DFT results

Within PET-MAD-S 1.6+D3(BJ) (machine-learned potential), MoBr6 in P-31m is found to have a volume per atom of 28.7 Å^3/atom.
Within PET-OMat-S (machine-learned potential), D022 TaNi3 in I4/mmm (+1.2% biaxial strain in the (100) plane) is found to have a volume per atom of 12.4 Å^3/atom. Experimentally, unstrained TaNi3 (I4/mmm) has a volume of 12.26 Å³/atom (diffraction).